- α-Ti [P6<sub>3</sub>/mmc, no. 194], +0.5% uniaxial strain along [11-20]: DFT (r2SCAN) V/N 17.3 Å3/atom [experimental value: unstrained Ti (P63/mmc): volume = 17.66 Å³/atom (diffraction)]
- AsS<sub>2</sub> [P2<sub>1</sub>, no. 4]: HSE06+D3(BJ) V/N 21.0 Å3/atom
- ZrMn<sub>2</sub>O<sub>6</sub> [P-31m, no. 162]: DFT (PBEsol) (remark: not the ground state) V/N 10.2 Å3/atom
- Ir10CoNi [I4/mmm]: PET-OMat-S (machine-learned potential) V/N 13.9 Å3/atom
- Al5Ga [C2]: DFT (r2SCAN) V/N 22.8 Å3/atom
- CaZn<sub>2</sub>Ga<sub>4</sub> [I4/mmm, no. 139]: DFT (PBEsol) V/N 18.0 Å3/atom
- Ta2WN3 [P-62c]: DFT (r2SCAN) V/N 11.2 Å3/atom
- Hf<sub>2</sub>S [P6<sub>3</sub>/mmc, no. 194], +2.4% uniaxial strain along [11-20]: DFT (r2SCAN) V/N 19.6 Å3/atom